## ordered ZnS0.5Te0.5 [P3m1, No. 156]
PBEsol results
unit-cell edge length a: 4.038 Å
c-axis length: 6.646 Å
density: 5.138 g/cm^3
⟨d_NN⟩: 2.402 Å
smallest first-neighbour distance of sulfur: 2.314 Å
longest S bond length in the first coordination shell: 2.420 Å

## TaNbIr6 [Fm-3m]
PET-OMAD-S (machine-learned potential) results
bulk elastic modulus: 314 GPa

## rock-salt KCl [Fm-3m, No. 225], at 2 GPa
r2SCAN+D3(BJ) results
m_h* (harmonic average over directions): 1.496 m0

## NbHfCN [P4/mmm]
PBEsol results
V/N: 11.2 Å³/atom

## full-Heusler HfNi2Sn
PBEsol+SOC results
N(E) within ~0.2 eV of E_F: 0.543 states/eV per atom
average electron speed at the Fermi level: 3.934 10⁵ m/s

## indium gallium aluminum nitride (InGaAlN3) [P3m1, No. 156], -2.4% biaxial strain in the (0001) plane
PBE results
calculated band-gap energy: 0.64 eV

## fcc Ir [Fm-3m, No. 225]
MACE-MPA-0 (machine-learned potential) results
V/N: 14.3 Å³/atom
measured: volume 14.15 Å³/atom (diffraction)

## NaNS3 [R-3c, No. 167]
PBEsol results
bulk elastic modulus: 21 GPa